Computed values

With PBEsol, we obtain for RuCo2Si6 [P-3m1] an average DOS within approximately ±0.2 eV of the Fermi level of 0.352 states/eV per atom.
With r2SCAN+rVV10, we obtain for 1T-tin diselenide [P-3m1] ([11-20], [1-100] shear strain component = +2.25%) a computed smallest direct gap of 1.200 eV. Experiment gives unstrained SnSe2 (CdI2 type, P-3m1) a smallest direct gap of 1.62 eV (single crystal, 300 K, forbidden direct transitions, optical absorption edge).
With PBEsol, we obtain for Cs2PbSnBr6 [P4/mmm] (remark: doubtful: it includes the strain energy of another functional's geometry) an E_form of -1.37 eV atom⁻¹.
Calculations on Ta3SiC4 [P-43m] (under uniaxial strain of +3% in the [001] direction, other dimensions fixed) with rev-vdW-DF2 yield an average DOS within approximately ±0.2 eV of the Fermi level of 0.582 states/eV per atom.
With PBEsol, we obtain for scheelite strontium tungstate (remark: doubtful) a hole effective mass (harmonic mean over directions) of 2.404 mₑ.
Calculations on ordered GeS0.25Se1.75 [C2] with r2SCAN+D3(BJ) yield a hole effective mass (harmonic mean over directions) of 0.537 mₑ.
Calculations on CaMg2Sb2 [P-3m1] ((0001) plane strained biaxially by +1.5%) with PBEsol yield a lattice parameter a of 4.712 Å, a c-axis length of 7.388 Å, a D_calc of 3.883 g/cm³, a mean NN distance of 2.948 Å, a shortest Mg–neighbor distance in the first coordination shell of 2.872 Å and a longest Mg–X distance (X = first-shell neighbor) of 2.906 Å. In experiments on unstrained CaMg2Sb2 (Al2CaSi2 type, P-3m1), the density is 3.95 g/cm³ (direct density measurement). In experiments on unstrained CaMg2Sb2 (CaAl2Si2 type, trigonal, P-3m1), a = 4.66, c = 7.58 Å (literature diffraction).
With MACE-MPA-0 (machine-learned potential), we obtain for MnNiSe2 [R3m] (remark: doubtful: it includes the strain energy of another functional's geometry) an E_form of -0.36 eV atom⁻¹.
Calculations on zinc-blende ZnSe [F-43m] (+3% biaxial strain in the (001) plane) with PBEsol yield an E_strained − E_unstrained of 8.438 meV atom⁻¹ and a mean in-plane stress (negative in compression) of 2.119 GPa.
With LDA, we obtain for RhCu [Pmmn] an average DOS within approximately ±0.4 eV of the Fermi level of 1.082 states/eV per atom.
With PBEsol, we obtain for ordered In0.5Ga0.5N [Cm] (-1% strain applied along the [001] axis) a lattice parameter a of 12.41 Å, a b-axis lattice constant of 3.352 Å, a c-axis length of 7.931 Å, a D_calc of 6.643 g/cm³, a mean NN distance of 2.007 Å and a shortest Ga–neighbor distance in the first coordination shell of 1.908 Å.
Calculations on ScAlN2 [P3m1] (at 5 GPa) with PBE yield a cell volume per atom of 12.2 Å^3/atom.